| Formula | Space group | Case | Functional | Remark | Result | lab value |
|---|---|---|---|---|---|---|
| scheelite-type lutetium orthovanadate | - | - | DFT-HSE06 | - | volume per atom 11.4 Å³/atom | LuVO4 (I41/amd): volume 12.80 Å³/atom (298 K, diffraction) |
| AlNV₂ | R3̄m, #166 | neutral vanadium-on-Al antisite, 28-atom cell, from the pure elements | vdW-DF2 | doubtful: it includes the strain energy of another functional's geometry | defect formation energy -0.47 eV | - |
| AlCoCu₆ | R3̄m, #166 | (112̄0) surface, 6.0 Å film | DFT-PBEsol | - | average DOS within approximately ±0.2 eV of the Fermi level 0.687 states/eV per atom; spin polarization ratio near the Fermi energy -44.07 %; max. atomic spin moment ms 1.631 Bohr magnetons | - |
| SeTe₇TiZr₃ | P3m1, #156 | substitutional P impurity at the Te site (PTe) (site 6 of 7), 1 in 21 | r²SCAN+D3(BJ) | - | substitution energy 0.77 eV | - |
| Y3PtPd2Sn3 | P31m | neutral Pd-on-Y antisite, 27-atom cell | WC | - | average DOS within approximately ±0.4 eV of the Fermi level 0.505 states/eV per atom | - |
| CHf₂N₂V | P3m1, #156 | (112̄0) surface, 9.4 Å film | DFT-HSE06 | - | average DOS within approximately ±0.2 eV of the Fermi level 0.257 states/eV per atom | - |
| SiO2 | R-3 | Ga substituting for Si, 16.7% Ga | DFT-PBEsol | - | total spin moment ms of the cell 1 Bohr magnetons; max. atomic spin moment ms 0.174 Bohr magnetons | - |
| O₄RuTa | I4₁md, #109 | - | DFT-PBEsol | doubtful | incompressibility 262 GPa | - |
| BiLiNa₂O₄ | Fmmm, #69 | - | WC | doubtful: it includes the strain energy of another functional's geometry | energy of mixing ΔE_mix (reference states: Li₃BiO₄ and Na₃BiO₄, both in space group I4/mmm) 18.88 meV per atom | - |
| Cd₃HgS₇Zn₃ | R3m, #160 | neutral missing Zn atom (VZn) (site 1 of 3), 42-atom cell, from the pure elements | DFT-r2SCAN | - | defect formation energy 4.49 eV | - |
| Cd₃Se₂Te | Fdd2, #43 | - | r²SCAN+D3(BJ)-ATM+SOC | doubtful: it includes the strain energy of another functional's geometry | E_form -0.66 eV per atom | - |
| CdSnAsSb | I212121 | - | r²SCAN+D3(BJ) | - | theoretical ε(lowest unoccupied) − ε(highest occupied) 0.000 eV | - |
| Co3Ni2 | R-3m | (11-20) surface, 7.3 Å film | DFT-PBEsol | - | mean NN distance 2.352 Å; slab thickness d between the centres of the outermost atoms 5.941 Å; shortest interatomic distance d_min 2.334 Å | - |
| AgAl₃Ni | R3m, #160 | (112̄0) surface, 8.5 Å film | DFT-PBEsol | - | average DOS within approximately ±0.2 eV of the Fermi level 0.507 states/eV per atom | - |
| Ca₂GePt₂ | Fdd2, #43 | - | MACE-MPA-0 (machine-learned potential) | - | volume per atom 21.8 Å³/atom | - |
| N₄Ti₃V₈Zr | I4mm, #107 | - | DFT-PBEsol | - | E_form -0.97 eV per atom | - |
| IrLa₈Pt₅ | I4̄, #82 | neutral Pt-on-La antisite (PtLa) (next to 3 Pt), 28-atom cell | DFT-r2SCAN | - | mean outward relaxation of the nearest neighbours around the defect -0.729 Å; largest displacement of a host atom 0.818 Å | - |
| Ga₃La₂Pd₄Si | C222, #21 | neutral missing Ga atom (VGa) (5-fold site), 30-atom cell | DFT-r2SCAN | - | average DOS within approximately ±0.4 eV of the Fermi level 0.513 states/eV per atom | - |
| Ca₂O₈Zr₃ | C2/m, #12 | (100) surface, 10.5 Å film | rigid-ion Morse (force field) | - | surface energy σ 0.70 J m-2 | - |
| Nb2Se3 | P3m1 | sheet, 3 layers | HSE06+D3(BJ) | doubtful | workfunction 5.32 eV | - |
| Si₃Y₅ | P6₃/mcm, #193 | substitutional Pd impurity at the Y site (PdY) (8-fold site), 10% Pd | DFT-PBEsol | - | average DOS within approximately ±0.4 eV of the Fermi level 0.685 states/eV per atom | - |
| Ge₆TaTi₂ | C222, #21 | substitutional Si impurity at the Ge site (SiGe) (next to 5 Ge, 1 Ta and 4 Ti), 1 in 24 | DFT-PBEsol | - | average DOS within approximately ±0.4 eV of the Fermi level 0.343 states/eV per atom | - |
| BaGeAsP | I212121 | - | MACE-MPA-0 (machine-learned potential) | - | incompressibility 44 GPa | - |
| Hf₂O₇Sr₃ | Ccce, #68 | substitutional S impurity at the O site (SO) (site 2 of 3), 1 in 14 | r²SCAN+D3(BJ) | - | theoretical largest spacing between adjacent energy levels near the Fermi level 4.463 eV; theoretical ε(lowest unoccupied) − ε(highest occupied) 4.463 eV | - |
| Ga₃Hf₃NiRh₂ | P6̄2m, #189 | - | DFT-PBEsol | - | average DOS within approximately ±0.2 eV of the Fermi level 0.508 states/eV per atom | - |
| Co₂Nb | Fd3̄m, #227 | substitutional Au impurity at the Nb site (AuNb), 1 in 8 | PET-OMat-S (machine-learned potential) | - | substitution energy 0.37 eV | - |
| AsCd₃I₃ | Pm, #6 | substitutional Al impurity at the Cd site (AlCd) (site 3 of 3), 1 in 12 | DFT-PBEsol | - | substitution energy 0.64 eV | - |
| H₆LiNa₂Rh | Fm3̄m, #225 | - | mBEEF | - | E_form -0.43 eV per atom | - |
| C₅Hf₄Nb | I4/m, #87 | (100) surface, 14.5 Å film | DFT-PBEsol | - | workfunction 3.68 eV | - |
| U4ReOsAl6 | P-3m1 | - | rVV10 | - | average DOS within approximately ±0.4 eV of the Fermi level 1.579 states/eV per atom; spin polarization ratio near the Fermi energy 52.24 %; max. atomic spin moment ms 2.052 Bohr magnetons | - |
| GeSb2Te4 | R3m | V substituting for Ge, 1 in 4 | DFT-HSE06 | - | theoretical ε(lowest unoccupied) − ε(highest occupied) 0.184 eV; total spin moment ms of the cell 3 Bohr magnetons; max. atomic spin moment ms 2.757 Bohr magnetons | - |
| B2 InPd | - | - | DFT-PBEsol | - | incompressibility 138 GPa | - |